When Ta2NbAsC2 (Pm) is calculated with WC, the average volume per atom is 14.3 Å³/atom.

When the (010) surface of M'-YTaO4 (P2/c) (5.5 Å film) is calculated with DFT (PBE), the average nearest-neighbor distance ⟨dNN⟩ is 1.950 Å, the film thickness t from the outermost nuclear positions is 4.571 Å and the min. internuclear distance is 1.841 Å.

We ran PBEsol+D3(BJ) on a neutral Ge interstitial in SnGe10Si (Pm) (24-atom cell) and found that its electronic density of states near the Fermi level (within about 0.4 eV) is 0.194 states/eV per atom.

When the C_{N} defect (site 3 of 4) in Sc5InN6 (scandium indium nitride) (P2/m) (1 in 12) is calculated with hybrid DFT (HSE06) (remark: doubtful), the net μ_spin per cell is 0.000 μ_B and the largest local magnetic moment (spin contribution) is 0.000 μ_B.

We ran PBE0 on AgO4I (I-42m) and found that its computed energy gap between occupied and unoccupied states is 2.445 eV.

When the Cd_{Sc} defect in ScSbO4 (I-4) (1 in 8) is calculated with DFT (r2SCAN), the ΔE_sub is 8.90 eV.

We ran DFT-LDA on the Ga_{As}^{0} defect in CuAu-ordered GaP0.5As0.5 (32-atom cell, from the pure elements) (remark: doubtful: it includes the strain energy of another functional's geometry) and found that its energy of formation is 2.14 eV.

We ran DFT (PBEsol) on the S_{Cl} defect (5-fold site) in α-Cs3Sb2Cl9 (P321) (1 in 18) and found that its unit cell dimension a is 7.526 Å, its c-axis lattice parameter is 9.130 Å, its mean dopant-site bond length (CN = 2) is 2.529 Å and its volumetric strain based on volume per atom is -1.908 %.

We ran DFT (PBEsol) on a 2D sheet of AlN (aluminum nitride) and found that its EA is 2.44 eV.

We ran DFT (r2SCAN) on the (110) face of cristobalite-like GeSe2 (I-42d) (6.1 Å film) and found that its VBM depth below vacuum is 5.91 eV.

When the Al_{Zn} defect in MgZnSnGeO6 (R3) (1 in 4) is calculated with optB88-vdW (remark: doubtful: it includes the strain energy of another functional's geometry), the ΔE_sub is -2.38 eV.

We ran PBE0@PBE on the (010) face of Ga2AlNP2 (Cm) (5.5 Å film) and found that its VBM depth below vacuum is 6.35 eV.

When wurtzite SiGe (P63mc) is calculated with HSE06@PBE, the computed smallest direct gap is 1.099 eV.

Measurements on PbSe (Fm-3m) find a volume of 28.45 Å³/atom (120 K, diffraction). We ran rev-vdW-DF2 on PbSe (lead selenide) (Cmcm) and found that its average volume per atom is 28.7 Å³/atom.

When the Ca_{Sb}^{0} defect (site 1 of 4) in ordered Ba0.5Ca0.5Sb2 (Pm) (24-atom cell) is calculated with revPBE+D3(BJ), the electronic density of states near the Fermi level (within about 0.4 eV) is 0.326 states/eV per atom.

We ran MACE-MPA-0 (machine-learned potential) on the Zr_{Hf} defect in L12 HfRh3 (1 in 8) and found that its ΔE_sub is 0.28 eV.